* TiTaCr (Cmcm): DFT-r2SCAN largest atomic moment 2.01 μB, magnetisation 0.00 T, size of the spin polarisation at Fermi level 0.00 %, lead of parallel spins over the best other order -100 meV per magnetic atom
* iron(III) oxide bromide (FeOBr) (Pmmn): r2SCAN+U+rVV10 volume 18.0 Å³ per atom
* LiBaNi₂Al₄O₁₁ (R3̄m): DFT-r2SCAN (remark: the magnetic order is undecided) largest atomic moment 1.60 μB, magnetisation 0.06 T, lead of parallel spins over the best other order -3.3 meV per magnetic atom
* CsCl-type TiRe: DFT-r2SCAN volume 14.9 Å³ per atom [lab value: volume = 14.95 Å³/atom (diffraction)]